DFT results

Crystal, Symmetry, Case, Theory, Remark, Result, expt.
Al4ZrTi2O12, R-3, -, PET-OMat-S (machine-learned potential), -, volume 10.0 Å³/atom, -
SrZrTeO6, P312, at 6 GPa, LDA, -, electron effective mass 0.55 m_e, -
Nb2Mn3Pt, P6_3/mmc, -, HISS, doubtful: it relaxed to a cell whose proportions differ from the given one's by over 8%, density of states within about 0.4 eV of the Fermi level 0.492 states/eV per atom, -
PbZrSn2O7, P2_1/m, -, HSE06, -, density 6.816 g/cm³; mean distance to the nearest neighbour 2.038 Å; lattice constant a 6.983 Å; lattice constant b 3.986 Å; lattice constant c 11.47 Å; β of the conventional cell 98.67 °, -
C12H6Se6, C2/c, under an applied pressure of 4 GPa, PET-OMat-S+D3(BJ) (machine-learned potential), -, lowest optical phonon at the zone centre (negative if imaginary) 57.28 cm⁻¹, -
NbMn2Ga, Fm-3m, (001)-layered antiferromagnetic order, HSE06, -, magnetic moment 0.43 μB/atom, -
Bi2Te3, R-3m, at 2 GPa, r2SCAN, -, calculated band gap 0.00 eV, Bi2Te3 (R-3m) at ambient pressure: band gap = 0.13 eV (298 K)
hafnium silicate, F-43m, uniaxially strained by +1.2% along [110], PBEsol, -, calculated band gap 4.89 eV, unstrained HfSiO4 (amorphous): band gap = 6.0 eV
K2CdSnCl6, R3, on the lattice of K2CdSnBr6, r2SCAN, -, hole mass (harmonic mean over directions) 1.290 m_e; elastic constant C11 -5.23 GPa; elastic constant C12 12.18 GPa; elastic constant C13 -9.02 GPa; elastic constant C33 -4.82 GPa, -
Fe2Pt3Pd2, C2/m, -, r2SCAN, -, density of states within about 0.2 eV of the Fermi level 0.840 states/eV per atom; spin polarisation near the Fermi level -46.40 %; largest spin moment on one atom 3.370 μB, -
cubic palladium diselenide, -, -, mBEEF, -, calculated band gap 0.00 eV, "PdSe2 (layered pentagonal, Pbca): band gap = 0.5 eV (optical transmission and reflection)"
Na2GaH5, P4/mmm, keeping the Na2AlH5 lattice, r2SCAN, -, electron effective mass 0.38 m_e, -
MgSr2PdO5, Immm, -, HSE06, -, calculated band gap 1.47 eV, -
C8H6N2S6, P2_1/c, -, r2SCAN+D3(BJ), -, hole mass (harmonic mean over directions) 1.041 m_e, -
CH3F2NOS, P-1, "biaxial ε_∥ = +2%, (100) plane", HSE06+D3, -, longest distance from N to its first shell of neighbours 1.455 Å; strain normal to the (100) plane -1.546 %, -
NiInGaTe4, I-4, -, HSE06, -, calculated band gap 0.00 eV, -